DFT results

GGA-PBEsol run on K3NaS2O8 [P-3m1, #164], at 2.5 GPa finished: volume per atom = 13.6 Å3/atom [expt.: K3NaS2O8 (P-3m1) at ambient pressure: volume = 14.59 Å³/atom (diffraction)]
GGA-PBEsol run on ScCu2InO4 [P-3m1, #164], biaxially strained by -3% in the (0001) plane finished: volume per atom = 12.5 Å3/atom
GGA-PBE run on Sc4InN5 [Immm, #71], biaxially strained by +1.6% in the (010) plane finished: volume per atom = 12.0 Å3/atom
PET-OMAD-S (machine-learned potential) run on Ta3SbO10 [Pmm2, #25], uniaxial [001] strain of +2.4% finished: volume per atom = 13.9 Å3/atom